{"compound": "In₂Se₄Sr", "space_group": "#70", "system": "(011)-oriented surface, terminated by 4 Se, with In, In and 2 Sr beneath, from the bulk band edges", "method": "r2SCAN+rVV10", "IP [eV]": 6.29}
{"compound": "tetragonal strontium tin oxide", "system": "(110)-oriented surface, O-terminated, with Sn₂O₂ beneath, from the bulk band edges", "method": "DFT-r2SCAN", "IP [eV]": 6.18, "experiment": "SrSnO3 (Pnma): ionisation energy = 7.923 eV (film, 11 nm, in situ UPS)"}
{"compound": "BaCaMnTe₃", "space_group": "#63", "system": "(001)-oriented surface, terminated by half a layer of Ca, with Te beneath, from the bulk band edges", "method": "r2SCAN+rVV10", "IP [eV]": 4.47}
{"compound": "BaDy₂O₅Pd", "space_group": "#127", "system": "(001)-oriented surface, terminated by half a layer of O, with BaPd beneath, from the bulk band edges", "method": "DFT-HSE06", "remark": "4f levels left out", "IP [eV]": 6.37}